Simulation summary

F4 Fe1 Mg1, (100)-oriented film, about 10 Å thick ({110} on the underlying tetragonal axes) | revPBE | net moment 0.67 μB/atom
C1 Ga2 S1 [R3m, #160], Sb incorporated on the S sublattice (Sb<sub>S</sub>), 1 in 7 | PBE+D3(BJ) | substitution energy 2.99 eV
baddeleyite-type NbNO(001) slab, 5.1 Å film | PBE0@PBE | ionization energy 7.91 eV
Fe3 Ni2 [P4/mmm, #123], Co incorporated on the Ni sublattice (Co<sub>Ni</sub>) (site 2 of 2), 25% Co | GGA-PBE | density of states within about 0.4 eV of the Fermi level 0.937 states/eV per atom | spin polarisation near the Fermi level -40.08 % | net spin moment of the cell 18.87 μB | largest spin moment on one atom 2.647 μB
α-lanthanum metal(0001) slab, 6.1 Å film | GGA-PBE | work function 3.24 eV; vs lab value: La (A3 (hexagonal), P63/mmc): work function 3.3 eV (thermionic emission)
tantalum(V) oxide (Ta<sub>2</sub>O<sub>5</sub>) [Cmmm, #65], Cl incorporated on the O sublattice (Cl<sub>O</sub>) (site 3 of 3), under +1.5% of biaxial strain in the (001) plane, 1 in 20 | GGA-PBEsol (remark: doubtful) | net spin moment of the cell 0.005 μB | largest spin moment on one atom 0.001 μB
Ga3AlP4 [I-42m] | SevenNet-l3i5 (machine-learned potential) | volume 20.8 Å³/atom
ordered Hf<sub>0.5</sub>Zr<sub>0.5</sub>O<sub>2</sub> [Pc, #7], N incorporated on the O sublattice (N<sub>O</sub>) (site 2 of 4), 12.5% N | r²SCAN (remark: doubtful) | largest spin moment on one atom 0.519 μB
C1 Nb1 Ti1(11-20) slab [P3m1, #156], 4.6 Å film | GGA-PBEsol | density of states within about 0.2 eV of the Fermi level 0.679 states/eV per atom
ordered GaP<sub>0.8</sub>Sb<sub>0.2</sub>(100) slab [Imm2, #44], 8.0 Å film | HSE06@PBE | computed smallest direct gap 1.789 eV
caesium triiodide (CsI<sub>3</sub>) [Pnma, #62] | optB88-vdW | volume 48.0 Å³/atom; vs lab value: volume 47.45 Å³/atom (diffraction)
S2 Se2 Sn1 Ta1 [Pm, #6], neutral antisite S on the Se sublattice (S<sub>Se</sub>) (next to 2 Sn and 1 Ta), 24-atom cell | r²SCAN+SOC | density of states within about 0.4 eV of the Fermi level 0.305 states/eV per atom